Computed values

* titanium molybdenum selenide (TiMoSe4) in P-6m2, no. 187, uniaxial [0001] strain of +2%: GFN1-xTB (tight binding) (remark: doubtful: it relaxed to a cell whose proportions differ from the given one's by over 8%) volume 20 Å³/atom
* ordered Al0.75Ga0.25N in P3m1, no. 156: PBEsol volume 11 Å³/atom
* rhenium molybdenum oxide (Re2MoO9) in Cmmm, no. 65: CHGNet 0.3.0 (machine-learned potential) volume 15 Å³/atom
* cadmium gallium oxide (Cd4Ga2O7) in P6_3/mmc, no. 194: PBEsol volume 14 Å³/atom
* TaPtSe4 in P2/m, at 2 GPa: r²SCAN+rVV10 volume 22 Å³/atom
* Zn3SeTe2 in P3m1: LDA volume 26 Å³/atom
* scandium gold germanide (ScAuGe) in P6_3mc, no. 186, external pressure of 10 GPa: r2SCAN volume 17 Å³/atom; vs measured: ScAuGe (P63mc) at ambient pressure: volume = 18.34 Å³/atom (diffraction)
* molybdenum rhenium sulfide (MoReS4) in P-6m2, no. 187: PBE+D3(BJ) volume 17 Å³/atom
* barium strontium niobium oxide (Ba2SrNb3O9) in P4/mmm, no. 123: PBE volume 14 Å³/atom
* LiMgPdSn-type RuFeCoSi: LDA volume 11 Å³/atom
* ordered Ga0.25Al0.75 in C2/m, no. 12, -1.5% equibiaxial strain in (001): PET-OMAD-S (machine-learned potential) volume 16 Å³/atom
* titanium iron sulfide (Ti4FeS8) in C2/m, no. 12, external pressure of 2.5 GPa: r2SCAN volume 17 Å³/atom; vs measured: Ti4FeS8 (C2/m) at ambient pressure: volume = 17.82 Å³/atom (diffraction)